Simulation summary

tetragonal Mn2Sb (P4/nmm) | revPBE+D3 | spin contribution to the Mn magnetic moment: 3.18 μ_B [experimental value: ordered moment = 3.87 μB (Cu2Sb type, for Mn, M(II) site)]
monoclinic Sm$_2$Mn$_3$Sb$_4$S$_{12}$ (#12) | GGA-PBE (remark: 4f moments left out) | spin contribution to the Mn magnetic moment: 4.09 μ_B
cubic Cs$_2$KMnF$_6$ (#225) | r2SCAN+U | spin contribution to the Mn magnetic moment: 3.31 μ_B
half-Heusler MnPtSn (#216) | PBE0 | spin contribution to the Mn magnetic moment: 4.37 μ_B [experimental value: ordered moment = 3.52 μB (cubic half-Heusler, for Mn, 2 K, powder neutron diffraction)]
CuAu-I-type MnPt | AM05 | spin contribution to the Mn magnetic moment: 3.50 μ_B [experimental value: ordered moment = 4.3 μB (for Mn, neutron diffraction)]
monoclinic MnB$_4$ (#14) | optB88-vdW | spin contribution to the Mn magnetic moment: 0.00 μ_B
hexagonal Mn$_5$Si$_3$ | vdW-DF2 | spin contribution to the Mn magnetic moment: 2.73 μ_B [experimental value: ordered moment = 2.3 μB (for Mn, the largest of the sites' moments)]